Calculated properties

Cd12Ge17B8O58 (space group P-4) | HSE06+D3 | formation enthalpy -1.81 eV per atom
aragonite-type PbCO3 | HSE06 | calculated min. direct gap 4.92 eV; vs experiment: band gap 4.4 eV
InI (space group Cmcm) | r2SCAN0 (remark: of the electrons alone, at long wavelengths) | index of refraction 2.69 | birefringence magnitude 0.155
Fe3P (space group I-4) | MS2 | cell length a 8.997 Å | lattice parameter c 4.334 Å; vs experiment: a = 9.107, c = 4.46 Å (tetragonal)
sodalite-type Ca4Al6WO16 (space group I-43m) | r2SCAN+rVV10 | cell length a 9.336 Å; vs experiment: a = 9.29 Å (diffraction)
hexagonal WC (space group P-6m2) | OFR2 | longitudinal sound speed 7.05 km/s | transverse sound velocity 4.27 km/s | θD 641 K; vs experiment: longitudinal speed of sound 7.04 km/s (ceramic, hot-pressed, 2.8 wt% W2C, about 1% porosity), transverse speed of sound 4.4 km/s (ceramic, 98.5% dense, sound velocity measurement), Debye temperature 493 K (calorimetric)
alpha-NbO2 | r2SCAN0 | θD 624 K; vs experiment: Debye temperature 597 K (from elastic constants, from low-temperature ultrasonic elastic constants)
famatinite-type Cu3SbSe4 | r2SCAN | K0 66 GPa
NdAlO3 perovskite (space group R-3c) | PBE+D3 (remark: 4f levels left out) | calculated min. direct gap 4.36 eV
CuSiO3·H2O (space group R-3) | rVV10 | cell length a 14.749 Å | lattice parameter c 7.836 Å; vs experiment: a = 14.61, c = 7.8 Å (dioptase (phenacite type))
Sn2P2Se6 (space group P21/c) | vdW-DF2 (remark: it relaxed far from the starting structure) | formation enthalpy -0.23 eV per atom
LiH (space group Fm-3m), based on the r2SCAN crystal structure | HISS | calculated VBM–CBM gap 4.60 eV
δ-YH2 | SCAN | mean atomic volume 11.7 Å³/atom; vs experiment: volume 12.02 Å³/atom (diffraction)
BaNd2ZnO5 (space group I4/mcm) | HSEsol | formation enthalpy -2.95 eV per atom
mullite-type Bi2Fe4O9 | r2SCAN, corrected for spin-orbit coupling | calculated VBM–CBM gap 1.60 eV; vs experiment: optical gap 2.13 eV (mullite-type, powder, direct transition, calcined above 873 K, diffuse reflectance)
chalcopyrite AgGaTe2 | PBEsol | cell length a 6.272 Å | lattice parameter c 12.132 Å; vs experiment: a = 6.301, c = 11.96 Å (chalcopyrite, 298 K)
A15 Cr3Ga (space group Pm-3n) | PBE0 | mean atomic volume 15.5 Å³/atom; vs experiment: volume 12.58 Å³/atom (diffraction)
AlB2-type HfB2 (space group P6/mmm) | PBE0 | shear modulus (isotropic average) 269 GPa | E (polycrystalline average) 601 GPa | isotropic Poisson's ratio 0.119 | C11 650 GPa | C12 59.6 GPa | C13 119 GPa; vs experiment: shear modulus 236 GPa (hexagonal, average shear modulus), Young's modulus 500 GPa (298 K), Poisson's ratio 0.12 (AlB2 type)
AgAuTe4 (space group P2/c) | r2SCAN-L | formation enthalpy -0.07 eV per atom
GdB6 (space group Pm-3m) | PBE0 | C33 491 GPa | C44 54.8 GPa | C66 54.8 GPa; vs experiment: C44 42 GPa (single crystal, 200 K, ultrasonic)
KNbO3 (space group Pm-3m) | r2SCAN+D4 | cell length a 3.990 Å; vs experiment: a = 4.007 Å (cubic perovskite)
CaZn2N2 (space group P-3m1) | vdW-DF3-opt2 | cell length a 3.441 Å | lattice parameter c 5.972 Å; vs experiment: a = 3.464, c = 6.01 Å (powder X-ray diffraction)
RbCuZrS3 (space group Cmcm) | r2SCAN0 | calculated min. direct gap 2.41 eV; vs experiment: band gap 1.44 eV (diffuse reflectance)
alpha-Mg3Bi2 | r2SCAN+rVV10 | formation enthalpy -0.31 eV per atom; vs experiment: formation enthalpy -155 kJ/mol (La2O3 type (D5_2), 298 K)